DFT results

r²SCAN+D3 gives Heusler Ni₂VSn a local spin moment on V of 1.52 μB.

PBE predicts that α′-NaV₂O₅ has a local spin moment on V of 0.31 μB.

rev-vdW-DF2 gives NaVSi₂O₆ in C2/c, No. 15 a local spin moment on V of 1.48 μB.

revPBE gives lacunar spinel AlV₄S₈ in F4̄3m, No. 216 a local spin moment on V of 1.08 μB.

OFR2 predicts that MoPt2-type VPt₂ has a local spin moment on V of 0.00 μB.

PBE0 gives D022 VNi₃ in I4/mmm, No. 139 a local spin moment on V of 0.00 μB and a local spin moment on Ni of 0.00 μB.

revPBE+D3 gives VOCl in Pmmn, No. 59 a local spin moment on V of 1.45 μB. Experiment gives it an ordered moment of 1.48 μB (orthorhombic, for V, 4 K).

r²SCAN+D4 predicts that cubic GaV₄S₈ has a local spin moment on V of 1.15 μB. As measured, GaV4S8 (R3m) has an ordered moment of 0.3 μB (for V, the larger of two sites' moments, at 1.5 K, by neutron diffraction, on a powder).

r²SCAN+rVV10 predicts that LaVI5O16 in P21/c has a local spin moment on V of 0.70 μB.

BEEF-vdW predicts that body-centered cubic V has a local spin moment on V of 0.00 μB.

revPBE+D3 predicts that VCl₃ in R3̄, No. 148 has a local spin moment on V of 1.69 μB.

SCAN predicts that Sr₂(VO)₃(SeO₃)₅ in Pnma, No. 62 has a local spin moment on V of 0.70 μB.